Q: What does N12 give for Na2BeSnP2 (No. 156)?
A: The static dielectric constant is 13.9.

Q: What does r²SCAN+D3(BJ) give for BiSb3P4Se4 (No. 1) (remark: doubtful)?
A: The static dielectric constant is 13.1.

Q: What does GGA-PBEsol give for CdZn4S2Se3 (Imm2) (remark: doubtful)?
A: The static dielectric constant is 10.1.

Task: estimate the GGA-PBEsol result for GaAl5As6 (No. 25) (biaxially strained by +2.4% in the (001) plane, cell otherwise fixed) (remark: doubtful).
Answer: static dielectric constant 13.0

Task: estimate the GGA-PBEsol result for Na2H4AlO4Cl (No. 129).
Answer: static dielectric constant 5.7

Measurements on unstrained BaS (Fm-3m) find a static permittivity of 11.3.
Task: estimate the GGA-PBEsol result for rock-salt BaS ((111)-plane biaxial strain: +1.6%).
Answer: static dielectric constant 15.1

Task: estimate the GGA-PBEsol result for Sr2BiSbO6 (No. 12).
Answer: static dielectric constant 28.9

Q: What does GGA-PBEsol give for InPS3Se (No. 1)?
A: The static dielectric constant is 10.1.

Q: What does GGA-PBEsol give for Li2CP2 (No. 139) (remark: doubtful)?
A: The static dielectric constant is 14.1.

Task: estimate the GGA-PBEsol result for CsTlLi2Br4 (No. 121).
Answer: static dielectric constant 11.4

Q: What does GGA-PBEsol give for BeCdHgTe3 (No. 8) (remark: doubtful)?
A: The static dielectric constant is 14.6.

Task: estimate the GGA-PBEsol result for InGa2Al3P6 (No. 146).
Answer: static dielectric constant 11.8

Q: What does GGA-PBEsol give for NaSc2AsO6 (R3)?
A: The static dielectric constant is 14.2.

Q: What does GGA-PBEsol give for CsHF2 (P63/mmc)?
A: The static dielectric constant is 5.7.

Task: estimate the GGA-PBEsol result for CdZn2S3 (No. 156).
Answer: static dielectric constant 9.5

Task: estimate the GGA-PBEsol result for Ba2AlSbO6 (No. 225) (using the Sr2AlSbO6 cell parameters).
Answer: static dielectric constant 13.8

In the lab, unstrained SrLaGaO4 (I4/mmm) shows a static permittivity of 22 (300 K, at 10 GHz).
Q: What does GGA-PBEsol give for SrLaGaO4 (No. 107) (using the SrLaAlO4 cell parameters)?
A: The static dielectric constant is 22.8.

Q: What does GGA-PBEsol give for Ba2GaAgO4 (No. 123)?
A: The static dielectric constant is 19.4.

Task: estimate the r²SCAN result for Cs2UO2Cl4 (No. 12).
Answer: static dielectric constant 6.1

Task: estimate the GGA-PBEsol result for ordered Mg0.5Zn0.5PbTe2 (No. 25) (remark: doubtful).
Answer: static dielectric constant 13.2

Task: estimate the GGA-PBEsol result for BeCdSiO4 (No. 82).
Answer: static dielectric constant 8.0

In experiments on unstrained SiC (α, P63mc), the static permittivity is 9.7 (298 K).
Task: estimate the GGA-PBEsol result for 21H-SiC ((0001)-plane biaxial strain: +1.5%).
Answer: static dielectric constant 10.7

Task: estimate the r²SCAN+D4 result for C5H4P2O3Se2 (No. 2).
Answer: static dielectric constant 4.5

In experiments on Sr2TiO4 (I4/mmm), the static permittivity is 37.4 (Ruddlesden-Popper n=1, ceramic, 300 K, dielectric measurement).
Task: estimate the GGA-PBEsol result for layered perovskite Sr2TiO4.
Answer: static dielectric constant 59.2